formula  space group  case  theory  remark  result  experiment
(100)-oriented SrCu2SiS4 surface  #121  9.2 Å film  HSE06  -  calculated lowest direct band-gap energy E_dir 2.520 eV  bulk SrCu2SiS4 (P31): smallest direct gap = 3.4 eV (powder, diffuse reflectance)
(110)-oriented LaGaSe2 surface  #26  10.2 Å film  r2SCAN  -  calculated lowest direct band-gap energy E_dir 1.140 eV  -
Sr2Zn3Ga4Ge  P-4m2  neutral Ge-on-Ga antisite (site 3 of 3), 30-atom cell, from the pure elements  PBEsol  -  defect formation enthalpy ΔH_f 0.09 eV  -
Nb (niobium metal)  #229  substitutional antimony impurity, 1 in 54  r2SCAN  -  cell length a 3.305 Å; mean dopant–neighbour distance over the 8 closest atoms 2.921 Å; volume change per atom 0.179 %  -
(0001)-oriented 1T-Li2NiO2 surface  -  9.9 Å film  HSE12s  -  IP 4.37 eV  -
Al6N4PSb  Cm  -  r²SCAN+SOC  -  N(E) within ~0.4 eV of E_F 0.090 states/eV per atom  -
(100)-oriented BaSiTe3 surface  #2  16.9 Å film  PBEsol+D3(BJ)  -  calculated electronic band gap 1.11 eV  -
MgY4In3  -  (100) film, about 10 Å thick ({110} on the underlying cubic axes), with Hg for the outermost In  HSE06  -  N(E) within ~0.2 eV of E_F 0.636 states/eV per atom  -
Fe2Ru4InGa  #123  -  PBEsol+DMFT  -  largest paramagnetic-state d-shell local moment at long times 2.692 μ_B; largest equal-time local magnetic moment of any d shell 2.892 μ_B  -
RhCu2  #164  -  PBEsol  -  volume per atom 12.3 Å³ per atom  -
MoPtNi2  I4/mmm  neutral Pt vacancy, 32-atom cell, from the pure elements  HSE06  doubtful: it includes the strain energy of another functional's geometry  defect formation enthalpy ΔH_f 2.63 eV  -
(010)-oriented Fe4Co surface  #69  7.9 Å film  BEEF-vdW  -  net magnetic moment μ 2.47 μB/atom  -